Simulation summary

GGA-PBEsol predicts that rhombohedral BeCd<sub>3</sub>S<sub>2</sub>Te<sub>2</sub> (space group #160) has a shear modulus (Hill average) of 17.96 GPa, a Young's modulus (Hill average) of 48.44 GPa, an elastic constant C11 of 79.06 GPa, an elastic constant C12 of 37.93 GPa, an elastic constant C13 of 36.82 GPa and an elastic constant C33 of 101.2 GPa.
PET-OMAD-S (machine-learned potential) gives monoclinic Ca<sub>2</sub>YAgSe<sub>4</sub> (space group #10) a shear modulus (Hill average) of 27.07 GPa, a Young's modulus (Hill average) of 70.25 GPa, a Poisson's ratio (Hill average) of 0.298, a longitudinal speed of sound in a polycrystal of 4.295 km/s, a transverse speed of sound in a polycrystal of 2.305 km/s and an elastic Debye temperature of 265.1 K.
PET-OMAD-S (machine-learned potential) gives Sc3RhIn3Sn2 (space group P-62m) a shear modulus (Hill average) of 31.08 GPa, a Young's modulus (Hill average) of 82.41 GPa, an elastic constant C11 of 117.6 GPa, an elastic constant C12 of 72.03 GPa, an elastic constant C13 of 55.59 GPa and an elastic constant C33 of 110.8 GPa.
PET-OMat-S (machine-learned potential) predicts that triclinic La<sub>4</sub>Y<sub>6</sub>PdPt<sub>3</sub> (space group #1) has a shear modulus (Hill average) of 23.20 GPa, a Young's modulus (Hill average) of 59.48 GPa, a highest zone-centre vibration of the computed cell of 161.4 cm⁻¹, an energy of mixing from La2Y3Pt2 and La2Y3Pd2 in the C2/m structure of -0.781 meV/atom, a Poisson's ratio (Hill average) of 0.282 and a longitudinal speed of sound in a polycrystal of 3.210 km/s.
PET-OMAD-S (machine-learned potential) predicts that Pd5AuCu2 (space group I4/mmm) has a shear modulus (Hill average) of 49.34 GPa, a Young's modulus (Hill average) of 135.5 GPa, an elastic constant C11 of 267.8 GPa, an elastic constant C12 of 105.5 GPa, an elastic constant C13 of 161.8 GPa and an elastic constant C33 of 211.4 GPa.
PET-OMat-S (machine-learned potential) predicts that orthorhombic Ta<sub>5</sub>Sn (space group #65) has a shear modulus (Hill average) of 61.15 GPa, a Young's modulus (Hill average) of 164.2 GPa, a Poisson's ratio (Hill average) of 0.343, a longitudinal speed of sound in a polycrystal of 4.110 km/s, a transverse speed of sound in a polycrystal of 2.010 km/s and an elastic Debye temperature of 253.2 K.
PET-OMat-S (machine-learned potential) predicts that trigonal Cs<sub>2</sub>TaBr<sub>6</sub> (space group #164) has a shear modulus (Hill average) of 2.46 GPa, a Young's modulus (Hill average) of 6.55 GPa, an elastic constant C11 of 18.39 GPa, an elastic constant C12 of 7.12 GPa, an elastic constant C13 of 1.68 GPa and an elastic constant C33 of 7.99 GPa.
MACE-MPA-0 (machine-learned potential) predicts that LiCd2GaS4 (space group I-42m) has a shear modulus (Hill average) of 18.65 GPa, a Young's modulus (Hill average) of 49.08 GPa, an elastic constant C11 of 56.85 GPa, an elastic constant C12 of 34.54 GPa, an elastic constant C13 of 38.77 GPa and an elastic constant C33 of 62.66 GPa.
PET-OMat-S (machine-learned potential) predicts that orthorhombic TiNbMoCo (space group #44) has a shear modulus (Hill average) of 55.07 GPa, a Young's modulus (Hill average) of 149.2 GPa, a Poisson's ratio (Hill average) of 0.355, a longitudinal speed of sound in a polycrystal of 5.527 km/s, a transverse speed of sound in a polycrystal of 2.621 km/s and an elastic Debye temperature of 353.6 K.
MACE-MPA-0 (machine-learned potential) predicts that tetragonal TaRuCo<sub>2</sub> (space group #139) has a shear modulus (Hill average) of 96.47 GPa, a Young's modulus (Hill average) of 254.2 GPa, an elastic constant C11 of 321.5 GPa, an elastic constant C12 of 205.4 GPa, an elastic constant C13 of 181.2 GPa and an elastic constant C33 of 314.8 GPa.
PET-OMat-S (machine-learned potential) gives AuZn4Ga (space group P4/mmm) a shear modulus (Hill average) of 18.25 GPa, a Young's modulus (Hill average) of 50.79 GPa, an elastic constant C11 of 80.75 GPa, an elastic constant C12 of 77.13 GPa, an elastic constant C13 of 49.44 GPa and an elastic constant C33 of 221.1 GPa.
r²SCAN predicts that triclinic Ca<sub>2</sub>MnN<sub>3</sub> (space group #2) (remark: doubtful) has a shear modulus (Hill average) of 54.94 GPa, a Young's modulus (Hill average) of 141.3 GPa, a Poisson's ratio (Hill average) of 0.286, a longitudinal speed of sound in a polycrystal of 7.061 km/s, a transverse speed of sound in a polycrystal of 3.866 km/s and an elastic Debye temperature of 541.2 K.
MACE-MPA-0 (machine-learned potential) predicts that tetragonal TaNi<sub>4</sub>P<sub>2</sub> (space group #136) has a shear modulus (Hill average) of 77.56 GPa, a Young's modulus (Hill average) of 205.6 GPa, an elastic constant C11 of 270.9 GPa, an elastic constant C12 of 139.8 GPa, an elastic constant C13 of 158.8 GPa and an elastic constant C33 of 317.8 GPa.
rev-vdW-DF2 gives rock-salt tin monotelluride a shear modulus (Hill average) of 28.83 GPa, a Young's modulus (Hill average) of 70.17 GPa and a Poisson's ratio (Hill average) of 0.217. Measurements on it find a shear modulus of 19.7 GPa (ultrasonic pulse echo), a Young's modulus of 51.2 GPa (ultrasonic pulse echo) and a Poisson's ratio of 0.267 (isotropic average of measured elastic constants).
GGA-PBEsol gives rhombohedral Ga<sub>2</sub>Al<sub>5</sub>P<sub>4</sub>Sb<sub>3</sub> (space group #160) a shear modulus (Hill average) of 35.65 GPa, a Young's modulus (Hill average) of 90.82 GPa, an elastic constant C11 of 118.2 GPa, an elastic constant C12 of 43.95 GPa and an elastic constant C13 of 35.27 GPa.
SevenNet-0 (machine-learned potential) gives tetragonal SrNiSiN (space group #129) (remark: doubtful: it relaxed to a cell whose proportions differ from the given one's by over 8%) a shear modulus (Hill average) of 33.00 GPa, a Young's modulus (Hill average) of 88.93 GPa, an elastic constant C11 of 130.9 GPa, an elastic constant C12 of 71.64 GPa, an elastic constant C13 of 83.62 GPa and an elastic constant C33 of 138.1 GPa.
MACE-MPA-0 (machine-learned potential) gives tetragonal strontium chromate(VI) (space group #88) a shear modulus (Hill average) of 28.28 GPa, a Young's modulus (Hill average) of 74.17 GPa, an elastic constant C11 of 100.6 GPa, an elastic constant C12 of 48.05 GPa, an elastic constant C13 of 45.83 GPa and an elastic constant C33 of 109.4 GPa.
PET-OMAD-S (machine-learned potential) predicts that tetragonal WTiO<sub>4</sub> (space group #109) has a shear modulus (Hill average) of 105.3 GPa, a Young's modulus (Hill average) of 275.4 GPa, an elastic constant C11 of 516.1 GPa, an elastic constant C12 of 43.56 GPa, an elastic constant C13 of 174.2 GPa and an elastic constant C33 of 331.6 GPa.
HSE gives Nb2RuAl3 (space group P63/mmc) a shear modulus (Hill average) of 98.31 GPa, a Young's modulus (Hill average) of 250.0 GPa, an elastic constant C11 of 295.2 GPa, an elastic constant C12 of 108.9 GPa, an elastic constant C13 of 135.0 GPa and an elastic constant C33 of 295.1 GPa.
MACE-MPA-0 (machine-learned potential) gives trigonal YScSb<sub>2</sub> (space group #164) a shear modulus (Hill average) of 34.34 GPa, a Young's modulus (Hill average) of 85.35 GPa, an elastic constant C11 of 86.95 GPa, an elastic constant C12 of 26.12 GPa, an elastic constant C13 of 42.97 GPa and an elastic constant C33 of 109.3 GPa.
PET-OMat-S (machine-learned potential) gives Ti5Co4Cu (space group P4/mmm) a shear modulus (Hill average) of 47.45 GPa, a Young's modulus (Hill average) of 128.5 GPa, an elastic constant C11 of 193.0 GPa, an elastic constant C12 of 120.5 GPa, an elastic constant C13 of 124.2 GPa and an elastic constant C33 of 192.1 GPa.
SOGGA11 predicts that chalcopyrite zinc tin diarsenide has a shear modulus (Hill average) of 24.86 GPa, a Young's modulus (Hill average) of 65.73 GPa, an elastic constant C11 of 81.40 GPa, an elastic constant C12 of 51.63 GPa, an elastic constant C13 of 50.89 GPa and an elastic constant C33 of 84.65 GPa. In the lab, ZnSnAs2 (I-42d) shows a Young's modulus of 97.7 GPa.
GGA-PBEsol gives CsLiTeBr2Cl4 (space group C2) a shear modulus (Hill average) of 4.18 GPa, a Young's modulus (Hill average) of 11.28 GPa, a highest zone-centre vibration of the computed cell of 306.2 cm⁻¹, an energy of mixing from CsLiTeCl6 and CsLiTeBr6 in the P312 structure of -1.842 meV/atom, a Poisson's ratio (Hill average) of 0.350 and a longitudinal speed of sound in a polycrystal of 2.410 km/s.
SevenNet-l3i5 (machine-learned potential) predicts that Ti<sub>2</sub>Cr<sub>2</sub>AlC<sub>3</sub> MAX phase has a shear modulus (Hill average) of 89.37 GPa, a Young's modulus (Hill average) of 231.5 GPa, an elastic constant C11 of 346.3 GPa, an elastic constant C12 of 127.5 GPa, an elastic constant C13 of 119.6 GPa and an elastic constant C33 of 280.6 GPa.
MACE-MPA-0 (machine-learned potential) gives monoclinic nickel(II) pyrovanadate (space group #15) (remark: not the ground state) a shear modulus (Hill average) of 25.50 GPa, a Young's modulus (Hill average) of 64.40 GPa, a highest zone-centre vibration of the computed cell of 942.7 cm⁻¹, a Poisson's ratio (Hill average) of 0.263, a longitudinal speed of sound in a polycrystal of 4.645 km/s and a transverse speed of sound in a polycrystal of 2.635 km/s.
SevenNet-l3i5 (machine-learned potential) gives monoclinic In<sub>8</sub>Si<sub>3</sub>GeO<sub>4</sub> (space group #5) a shear modulus (Hill average) of 9.79 GPa, a Young's modulus (Hill average) of 27.05 GPa, a highest zone-centre vibration of the computed cell of 291.5 cm⁻¹, an energy of mixing from In2GeO and In2SiO in the I-42d structure of -0.661 meV/atom, a Poisson's ratio (Hill average) of 0.382 and a longitudinal speed of sound in a polycrystal of 3.148 km/s.
PET-MAD-S 1.6 (machine-learned potential) predicts that hexagonal La<sub>3</sub>CSb (space group #194) has a shear modulus (Hill average) of 11.19 GPa, a Young's modulus (Hill average) of 30.53 GPa, an elastic constant C11 of 83.40 GPa, an elastic constant C12 of 28.71 GPa, an elastic constant C13 of 9.78 GPa and an elastic constant C33 of 76.10 GPa.
PET-OMat-S (machine-learned potential) predicts that BaMgCu (space group P4/nmm) has a shear modulus (Hill average) of 10.12 GPa, a Young's modulus (Hill average) of 26.02 GPa, an elastic constant C11 of 39.06 GPa, an elastic constant C12 of 17.80 GPa, an elastic constant C13 of 12.65 GPa and an elastic constant C33 of 24.56 GPa.
PET-OMat-S (machine-learned potential) gives triclinic Tl<sub>4</sub>C<sub>2</sub>Se<sub>5</sub>S (space group #1) (remark: doubtful: it relaxed to a cell whose proportions differ from the given one's by over 8%) a shear modulus (Hill average) of 2.72 GPa, a Young's modulus (Hill average) of 7.09 GPa, a highest zone-centre vibration of the computed cell of 890.4 cm⁻¹, a Poisson's ratio (Hill average) of 0.303, a longitudinal speed of sound in a polycrystal of 1.302 km/s and a transverse speed of sound in a polycrystal of 0.692 km/s.
PET-OMat-S (machine-learned potential) predicts that tetragonal Au<sub>4</sub>Cu<sub>3</sub> (space group #139) has a shear modulus (Hill average) of 21.06 GPa, a Young's modulus (Hill average) of 60.06 GPa, an elastic constant C11 of 141.8 GPa, an elastic constant C12 of 127.7 GPa, an elastic constant C13 of 133.5 GPa and an elastic constant C33 of 144.8 GPa.
MACE-MPA-0 (machine-learned potential) predicts that rhombohedral Ti<sub>4</sub>Ir<sub>2</sub>Co (space group #166) has a shear modulus (Hill average) of 54.90 GPa, a Young's modulus (Hill average) of 148.1 GPa, an elastic constant C11 of 234.7 GPa, an elastic constant C12 of 123.9 GPa, an elastic constant C13 of 128.4 GPa and an elastic constant C33 of 237.6 GPa.
GGA-PBEsol predicts that rhombohedral Sr<sub>3</sub>CaN<sub>2</sub>H<sub>2</sub> (space group #166) has a shear modulus (Hill average) of 36.28 GPa, a Young's modulus (Hill average) of 87.57 GPa, an energy of mixing from Sr2NH and Ca2NH in the Fd-3m structure of 13.71 meV/atom, a Poisson's ratio (Hill average) of 0.207, a longitudinal speed of sound in a polycrystal of 5.090 km/s and a transverse speed of sound in a polycrystal of 3.095 km/s.